## Bi2O2Se in I4/mmm, (101) surface, 11.2 Å film
PBE results
ionisation energy: 4.55 eV
measured: Bi2O2Se (I4/mmm): ionisation energy = 5.1 eV (n-type, valence band level)

## scotlandite (PbSO3), (010) facet, 8.0 Å thick film
PBEsol results
ionisation energy: 6.03 eV

## rocksalt BaTe (110) surface in Fm-3m, No. 225, 10.0 Å thick film
PBE+D3 results
ionisation energy: 3.49 eV
measured: BaTe (cubic, Fm-3m): ionisation energy = 4.8 eV (298 K, photoelectric threshold)

## MgNa2Cl4 (100) surface in Pbam, No. 55, 6.9 Å thick film
PBEsol results
ionisation energy: 6.92 eV

## MoWS3Se in Cm, No. 8, 2D sheet, 3-layer stack
PBEsol results
remark: doubtful
ionisation energy: 5.64 eV

## Ga3InAs4 (010) surface in Cm, No. 8, 8.3 Å thick film
revTPSS results
ionisation energy: 5.18 eV

## Bi3SbTe6 in Pm, No. 6, 2D sheet, 1-layer
PBE+D3 results
remark: doubtful
ionisation energy: 4.47 eV

## Sc2InN3 (010) surface in Immm, No. 71, 6.8 Å thick film
PBEsol results
ionisation energy: 4.09 eV

## HfSSe in P3m1, No. 156, 2D sheet, 2-layer stack
LDA results
remark: doubtful
ionisation energy: 6.03 eV

## rocksalt ScN (001) surface, 4.5 Å thick film
WC results
ionisation energy: 3.34 eV

## Ge6Si (001) surface in C2/m, No. 12, 9.2 Å thick hydrogen-passivated film
PBE0@PBE results
ionisation energy: 5.06 eV

## Ba2CuO3 in Immm, (010) surface, 8.2 Å film
PBEsol results
ionisation energy: 3.13 eV

## Na2TaNbO6 in R-3, (11-20) surface, 11.1 Å film
PBE results
ionisation energy: 6.40 eV

## cubic GaAs (110) surface, 12.1 Å thick film
r2SCAN results
ionisation energy: 5.20 eV
measured: ionisation energy = 5.47 eV (single crystal, (110) face, cleaved surface, photoelectric yield spectra)

## GaScO3 (001) surface in Pnma, No. 62, 7.5 Å thick film
r2SCAN results
ionisation energy: 6.81 eV

## As2S3, 2D sheet
PBEsol results
ionisation energy: 6.02 eV

## BaCP2 (10-10) surface in R-3m, No. 166, 9.0 Å thick film
PBEsol results
ionisation energy: 4.49 eV

## Bi2ZnTe4 in R-3m, No. 166, 2D sheet, 2-layer stack
rev-vdW-DF2 results
ionisation energy: 4.98 eV

## beta-Ga2O3 in C2/m, (001) surface, 22.9 Å film
PBE results
ionisation energy: 6.77 eV

## α-Bi2O3 (010) surface in P2_1/c, No. 14, 8.1 Å thick film
r2SCAN results
ionisation energy: 5.28 eV

## Ga2AlN3 (100) surface in Imm2, No. 44, 7.9 Å thick film
PBEsol results
ionisation energy: 5.70 eV

## Na5Cl3Br2 (100) surface in C2/m, No. 12, 4.5 Å thick film
HSE06@PBE results
ionisation energy: 7.42 eV

## monoclinic HfO2 (010) surface in P2_1/c, No. 14, 5.2 Å thick film
PBE results
ionisation energy: 3.82 eV

## AlGaNP (11-20) surface in P3m1, No. 156, 5.2 Å thick film
PBEsol results
ionisation energy: 5.41 eV

## Hf2S3Se in Cm, No. 8, 2D sheet, 1-layer
PBEsol+D3(BJ) results
ionisation energy: 5.86 eV

## SiGe in R-3m, (11-20) surface, 7.9 Å film, hydrogen-capped
PBE results
ionisation energy: 4.64 eV

## HgCd2SeTe2 (11-20) surface in P3m1, No. 156, 6.8 Å thick film
PBEsol results
ionisation energy: 5.26 eV

## MgGeO3 in C2/m, (100) surface, 11.6 Å film
PBE results
ionisation energy: 6.78 eV

## Sb2SeTe2 in Pm, No. 6, 2D sheet, 1-layer
LDA results
remark: doubtful
ionisation energy: 5.38 eV

## chalcopyrite InCuSe2 (110) surface, 4.1 Å thick film
PBE results
ionisation energy: 5.27 eV
measured: InCuSe2 (I-42d): ionisation energy = 5.65 eV (single crystal, (011) face, photoelectron spectroscopy)

## TiHfO4 (100) surface in C2/m, No. 12, 15.1 Å thick film
PBEsol results
ionisation energy: 6.00 eV

## YLaO3 (11-20) surface in P3m1, No. 156, 3.8 Å thick film
PBEsol results
ionisation energy: 4.43 eV